Simulation summary

At the PBEsol level, AlB2-type zirconium boride (uniaxial [1-100] strain of -1.6%) shows a volume of 10 A^3/atom. When unstrained ZrB2 (P6/mmm) is measured, the volume is 10.18 Å³/atom (diffraction).
According to PET-OMat-S (machine-learned potential), Cu2Ni2AsP (P4mm) has a volume of 13 A^3/atom.